CoGa5U (P4/mmm, tetragonal) was studied in PET-OMat-S (machine-learned potential), where its enthalpy of formation equals -0.3 eV atom⁻¹.
ordered In0.5Al0.5Sb (R3m, rhombohedral) was studied in DFT (PBEsol), where its computed E_gap equals 0.4 eV.
Within r2SCAN+rVV10, C16Cl8N2 (P-1) is found to have an electron effective mass of 3.66 m₀.
Within HSE06 hybrid DFT, Hg5MgTe6 (P3m1, trigonal) (uniaxial [11-20] strain of +1.5%, laterally clamped) is found to have a computed minimum direct band gap of 0.188 eV.
Bi2CdSn (Fm-3m, cubic) (under 1.5 GPa) was studied in DFT-LDA, where its average volume per atom equals 26 A^3/atom.
Within MACE-MPA-0 (machine-learned potential), Au2O4Sc (I41/a, tetragonal) is found to have a min. optical phonon freq. at Γ (imag. as negative) of 93.19 cm-1.
Within DFT (PBEsol), PbSnO2Br2 (P4mm) (remark: doubtful: it includes the strain energy of another functional's geometry) is found to have an enthalpy of formation of -1.0 eV atom⁻¹.
Experimentally, CuGa3Nd (I4mm) has an ordered moment of 2.13 μB (single crystal, for Nd, 0.3 K, single-crystal neutron diffraction). CuGa3Nd (I4mm, tetragonal) was studied in r2SCAN meta-GGA, where its DOS near E_F (about ±0.2 eV) equals 0.618 states/eV per atom, its spin polarisation near the Fermi level equals 52.85 % and its maximum local spin moment equals 3.186 μB.
Within DFT (PBEsol), AgMgZr (P4/nmm, tetragonal) (remark: without LO-TO splitting) is found to have a top zone-centre optical mode of 248 cm-1.
Within optPBE-vdW, L12 Ga3Np is found to have an average volume per atom of 20 A^3/atom.
Pd2Ta5 (I4/mmm, tetragonal) was studied in PET-MAD-S 1.6 (machine-learned potential) (remark: without LO-TO splitting), where its top zone-centre optical mode equals 174 cm-1.
Within DFT (PBEsol), FeIrPt6 (P-3m1, trigonal) is found to have a net spin moment of 0.5 Bohr magnetons per atom.
Within BLYP, La2FeCoO6 (R-3) (-0.75% uniaxial strain along [0001]) is found to have a computed E_gap of 0.3 eV.
Ti2Ag (Cmcm) was studied in optB86b-vdW, where its net spin moment equals 0.1 Bohr magnetons per atom.
Within DFT (PBEsol), AlMn5Si2 (I4/mmm, tetragonal) (lattice parameters set to Mn5Ga2Al values) is found to have a net spin moment of 1.0 Bohr magnetons per atom.
Al4CoCu2 (C2/m, monoclinic) (under biaxial strain of +1% in the (001) plane) was studied in EAM (force field) (remark: doubtful: it relaxed to a cell whose proportions differ from the given one's by over 8%), where its strain energy E_s equals 1.108 meV per atom and its average in-plane stress (σ_xx + σ_yy)/2 (tensile > 0) equals 1.216 GPa.
Within r2SCAN+rVV10, Cl3N3W2 (Pm, monoclinic) is found to have an average Cl-site bond length (first coordination sphere) of 2.958 Å.
Within HSE06 hybrid DFT, ordered HfSe0.75S0.25 (C2, monoclinic) is found to have an average volume per atom of 19 A^3/atom.
Within HISS, CoHf2In (P4/mmm, tetragonal) (FM spin arrangement) is found to have a computed E_gap of 0.0 eV.
Within MACE-MPA-0 (machine-learned potential), Mo5TaW4 (P4/mmm, tetragonal) is found to have an elastic modulus C44 of 108.9 GPa, a Hill-averaged Poisson ratio of 0.326, a speed of sound (longitudinal, polycrystalline) of 5.937 km/s, a v_t (polycrystal) of 3.019 km/s and a Debye temperature from elastic constants of 399.3 K.
Within r2SCAN meta-GGA, Ag2GeHgSSe3 (Cm, monoclinic) is found to have an enthalpy of formation of -0.3 eV atom⁻¹.
Within r2SCAN meta-GGA, Mn3O6W (R-3, rhombohedral) (uniaxial [11-20] strain of -1.5%, laterally clamped) (remark: not the ground state) is found to have a net spin moment of 1.5 Bohr magnetons per atom.
Within PET-MAD-S 1.6 (machine-learned potential), TiNb4C4 (I4/m) (+2% uniaxial strain along [110]) is found to have a strain energy E_s of 5.106 meV per atom and a uniaxial stress (tension positive) of 6.732 GPa.
CaSnTe2 (P4/mmm) was studied in HSE06 hybrid DFT, where its shear modulus (VRH average) equals 25.38 GPa, its VRH Young's modulus equals 63.43 GPa, its elastic modulus C11 equals 78.32 GPa, its elastic modulus C12 equals 40.37 GPa, its elastic modulus C13 equals 10.24 GPa and its elastic modulus C33 equals 101.4 GPa.
CuGe2SrZn (I-4m2, tetragonal) was studied in DFT (PBEsol), where its bulk modulus equals 74 GPa.
Within r2SCAN meta-GGA, Ga5Ru2Sr (Immm, orthorhombic) is found to have a DOS near E_F (about ±0.2 eV) of 0.501 states/eV per atom.
Ir4ZnGa3 (P4/mmm) was studied in r2SCAN meta-GGA, where its average volume per atom equals 14 A^3/atom.
Within SevenNet-0 (machine-learned potential), AgH5Rb4 (R-3m, rhombohedral) is found to have an enthalpy of formation of 0.0 eV atom⁻¹.
IrCo2PdSi4 (Pmmm) was studied in DFT (PBEsol), where its enthalpy of formation equals -0.4 eV atom⁻¹.
Within rVV10, C2N4O4S3 (C2/c) is found to have a m_h* (harmonic average over directions) of 3.838 m₀.
Nb5Ta4 (P-3m1, trigonal) was studied in HSE06 hybrid DFT, where its average volume per atom equals 18 A^3/atom.
Within HSE06+D3(BJ), C2Cl4N3P (Cmcm) (at 8 GPa) is found to have a computed minimum direct band gap of 4.383 eV.